| Compound | Symmetry | System | Method | Remark | Result | lab value |
|---|---|---|---|---|---|---|
| Mn<sub>4</sub>CdO<sub>8</sub> | C2/m | - | MACE-MPA-0 (machine-learned potential) | - | V/N 13.2 Å3/atom | - |
| InGaSSe | - | 2D sheet, both in-plane lattice constants changed by +1% | DFT-PBE | - | calculated energy gap 1.33 eV | - |
| MgZnO2 | Pmn21 | -2% uniaxial strain along [010] | DFT-PBE | - | V/N 12.2 Å3/atom | - |
| GaTe | P6<sub>3</sub>/mmc | in the GaSe lattice | DFT (LDA) | - | D(E) averaged from about 0.2 eV below to about 0.2 eV above E<sub>F</sub> 0.045 states/eV per atom | - |
| TiTaO4 | P-4m2 | at 16 GPa | DFT-PBEsol | - | volumetric change -6.756 % | - |
| YCuAs2 | P4/nmm | - | SevenNet-0 (machine-learned potential) | - | V/N 19.0 Å3/atom | volume 18.67 Å³/atom (293 K, diffraction) |
| TiW | Pm-3m | -0.5% biaxial strain in the (001) plane | DFT-PBE | - | D(E) averaged from about 0.2 eV below to about 0.2 eV above E<sub>F</sub> 1.672 states/eV per atom; mean magnitude of the group velocity on the Fermi surface 4.442 10⁵ m/s; ΔE vs. the undeformed cell 0.517 meV per atom; average in-plane stress (tensile positive) -0.931 GPa | - |
| Zr2CN | Pmmm | - | MACE-MPA-0 (machine-learned potential) | - | V/N 12.7 Å3/atom | - |
| Ti2N2O | Cmc21 | -3% uniaxial strain along [001], other dimensions held | DFT-PBE | doubtful | m<sub>e</sub>* 0.96 mₑ | - |
| Co<sub>3</sub>Ni<sub>3</sub>Sn<sub>4</sub>S<sub>4</sub> | Cm | +1.6% biaxial strain parallel to (001) | DFT-PBEsol | - | distance from Ni to its farthest first-shell neighbor 2.188 Å; strain perpendicular to the (001) plane -1.473 % | - |
| Y<sub>4</sub>GaN<sub>5</sub> | R-3m | - | PET-MAD-S 1.6 (machine-learned potential) | without LO-TO splitting | highest optical phonon frequency at Γ 583 cm^-1 | - |
| Hf<sub>3</sub>TiO<sub>8</sub> | P2/m | at 6 GPa | r²SCANh | - | calculated energy gap 3.66 eV | - |
| SnGeSi<sub>2</sub>O<sub>8</sub> | C2 | - | r²SCAN+rVV10 | - | ΔE<sub>f</sub> -2.34 eV/atom | - |
| Mg4ZrGeO8 | C2/m | - | SevenNet-l3i5 (machine-learned potential) | - | ΔE<sub>f</sub> -2.58 eV/atom | - |
| IrRh<sub>2</sub>Sn | I4/mmm | ε_[001] = +1.2%, uniaxial | DFT (r2SCAN) | - | V/N 15.3 Å3/atom | - |
| Zn<sub>3</sub>SeTe<sub>2</sub> | I-4m2 | ε_[001] = +2.4%, uniaxial | mBJ | - | calculated minimum vertical band gap 2.270 eV | - |
| LaLuAl<sub>2</sub>O<sub>6</sub> | P4/mmm | - | hybrid DFT (HSE06) | - | calculated energy gap 4.70 eV | - |
| Ta<sub>2</sub>NiS<sub>5</sub> | Cmcm | +0.5% biaxial strain parallel to (010) | PBE+D3(BJ) | - | ΔE vs. the undeformed cell 0.534 meV per atom; average in-plane stress (tensile positive) 0.915 GPa | - |
| InGa<sub>3</sub>Se<sub>4</sub> | P3m1 | -1.5% biaxial strain parallel to (0001) | DFT (LDA) | without LO-TO splitting | highest optical phonon frequency at Γ 317 cm^-1 | - |
| LiAgP<sub>2</sub>S<sub>6</sub> | C2 | -0.5% biaxial strain parallel to (010) | DFT-PBEsol | - | ΔE vs. the undeformed cell 0.205 meV per atom; average in-plane stress (tensile positive) -0.228 GPa | - |
| CuBiO<sub>3</sub> | R-3c | at 6 GPa | DFT (LDA) | - | V/N 12.3 Å3/atom | - |
| TaIrAl<sub>2</sub> | I-4m2 | ε_[110] = -1.2%, uniaxial | DFT-PBE | doubtful: it includes the strain energy of another functional's geometry | ΔE vs. the undeformed cell 4.166 meV per atom | - |
| TaNi<sub>3</sub>Cu<sub>3</sub>Ga | Pmmm | ε_[100] = -0.8%, uniaxial | DFT-PBEsol | - | V/N 12.0 Å3/atom | - |
| TiMo<sub>2</sub>ReTe<sub>8</sub> | Pmm2 | - | DFT (LDA) | doubtful: it includes the strain energy of another functional's geometry | ΔE<sub>f</sub> -0.29 eV/atom | - |